Computed values

BaNiPF (No. 129) (+0.8% biaxial strain in the (001) plane) was studied in HISS, where its theoretical band gap equals 0.00 eV.

Experiment gives BN (hexagonal, P63/mmc) a band gap of 6.4 eV (approximate). w-BN was studied in optB88-vdW, where its theoretical band gap equals 5.48 eV.

Ba4SrTe5 (R-3m) (+2.4% uniaxial strain along [0001]) was studied in HSE06, where its theoretical band gap equals 2.31 eV.

Within r2SCAN, ordered Zn₀.₅Hg₀.₅S₀.₅Se₀.₅ (No. 9) is found to have a theoretical band gap of 0.67 eV.

ScInGeAl (No. 2) was studied in PBEsol, where its theoretical band gap equals 0.00 eV.

MgMnNi₄Au₂N₂ (No. 139) (-3% biaxial strain in the (100) plane) was studied in HSE06 (remark: not the ground state), where its theoretical band gap equals 0.00 eV.

When Ag3AuSe2 (I4132) is measured, the band gap is 0.9 eV (powder, diffuse reflectance). Within r2SCAN, silver gold selenide (Ag₃AuSe₂) (No. 155) is found to have a theoretical band gap of 1.05 eV.

Within PBEsol+DMFT, calcium ruthenium rhodium germanide (Ca₂RuRhGe₂) (No. 115) is found to have a theoretical band gap of 0.00 eV.

yttrium scandium gold germanide (YScAu₂Ge₂) (No. 156) was studied in LDA, where its theoretical band gap equals 0.00 eV.

In experiments on unstrained Ta2O5 (phase not stated), the band gap is 4.0 eV. tantalum oxide (Ta₂O₅) (No. 59) (+3% uniaxial strain along [010], other dimensions held) was studied in LDA, where its theoretical band gap equals 2.00 eV.

Within HSE06, hafnium manganese oxide (Hf₃MnO) (No. 221) is found to have a theoretical band gap of 0.00 eV.

Within r2SCAN, CaIn2P2 (R-3m) is found to have a theoretical band gap of 0.79 eV.

Within r2SCAN+D3(BJ), lithium lanthanum selenide (LiLaSe₂) (No. 166) is found to have a theoretical band gap of 2.14 eV.

Within DD-r2SCANH, MgGa2Te4 (P-42m) is found to have a theoretical band gap of 1.67 eV.

Sr₂OIBr (No. 46) was studied in HSE06, where its theoretical band gap equals 4.70 eV.

Within LDA, NaCa₄B₃N₆ (No. 229) is found to have a theoretical band gap of 2.05 eV.

intermetallic WMo₆ (No. 166) was studied in PBEsol, where its theoretical band gap equals 0.00 eV.

titanium vanadium aluminum carbide (Ti₅VAl₂C₄) (No. 156) was studied in HSE12s, where its theoretical band gap equals 0.00 eV.

Within HISS, strontium copper silicide (Sr₂CuSi) (No. 160) is found to have a theoretical band gap of 0.00 eV.

In3AlP3Bi (R3m) was studied in HISS, where its theoretical band gap equals 0.83 eV.

intermetallic Ir₂ZnGa (No. 123) was studied in r2SCAN, where its theoretical band gap equals 0.00 eV.

Within HSE06, intermetallic LiRuPdIn (No. 216) is found to have a theoretical band gap of 0.00 eV.

Within PBEsol, Mg2Cd4TeSSe4 (C2/m) is found to have a theoretical band gap of 0.00 eV.

GaIn₃BAs₅ (No. 8) was studied in HSE06, where its theoretical band gap equals 0.56 eV.

Within HSE06, Mo2CuGa (Pmmm) is found to have a theoretical band gap of 0.00 eV.

Within r2SCAN+rVV10, Ba₂Zn₂SiPb (No. 187) is found to have a theoretical band gap of 0.00 eV.

RbBaAgVSe₄ (No. 82) was studied in HSE06 (remark: doubtful), where its theoretical band gap equals 0.67 eV.

barium strontium sulfide (Ba₂SrS₃) (No. 164) was studied in DD-RSH-CAM, where its theoretical band gap equals 3.85 eV.

TiAs₂S₆ (No. 146) (+1.5% biaxial strain in the (0001) plane, other dimensions held) was studied in r2SCANh+SOC, where its theoretical band gap equals 2.16 eV.

Within r2SCAN, calcium aluminum oxide (CaAl₂O₄) (No. 11) (-1.2% uniaxial strain along [100]) is found to have a theoretical band gap of 5.62 eV.

ordered Sc₀.₅In₀.₂₅Al₀.₂₅N (No. 166) (-0.75% biaxial strain in the (0001) plane) was studied in LDA, where its theoretical band gap equals 1.22 eV.

intermetallic Al₂HfZn₃ (No. 123) was studied in HSE06, where its theoretical band gap equals 0.00 eV.